First-principles data

PBEsol predicts that In3Ga5As8 (R3m) (R3m order with 25% unlike pairs) has a cell volume per atom of 24.8 A^3/atom.

PET-OMat-S (machine-learned potential) gives HgCdSeTe (R3m, No. 160) a cell volume per atom of 33.6 A^3/atom.

r2SCAN gives Ti3Pt2NiSi3 (P3m1) a cell volume per atom of 16.0 A^3/atom.

PBEsol gives VHfTaO$_6$ (P4$_2$nm, No. 102) a cell volume per atom of 11.4 A^3/atom.

TM predicts that YCr$_2$Si$_2$ (I4/mmm, No. 139) (under biaxial strain of -1% in the (001) plane) has a cell volume per atom of 15.7 A^3/atom.

OFR2 gives Ga$_3$NSb$_2$ (P3m1, No. 156) a cell volume per atom of 22.5 A^3/atom.

LDA predicts that ZrS (P4/nmm, No. 129) has a cell volume per atom of 16.9 A^3/atom. In the lab, it shows a volume of 19.88 Å³/atom (diffraction).

MACE-MPA-0 (machine-learned potential) predicts that Mn$_2$CrIr$_2$CuGa$_2$ (P$\bar{4}$m2, No. 115) has a cell volume per atom of 13.8 A^3/atom.

PET-OMAD-S (machine-learned potential) gives CdBe$_4$S$_3$Te$_2$ (Imm2, No. 44) a cell volume per atom of 19.0 A^3/atom.

PET-MAD-S 1.6 (machine-learned potential) predicts that Pt$_5$CuP (P4/mmm, No. 123) (+1.2% [100] uniaxial strain) has a cell volume per atom of 14.8 A^3/atom.

r2SCAN predicts that AlW4Mo5 (P4/mmm) has a cell volume per atom of 15.7 A^3/atom.

PET-MAD-S 1.6 (machine-learned potential) predicts that Ca$_3$Au$_2$Zn$_2$Sb$_4$ (P$\bar{3}$m1, No. 164) (under biaxial strain of +2.4% in the (0001) plane) has a cell volume per atom of 26.7 A^3/atom.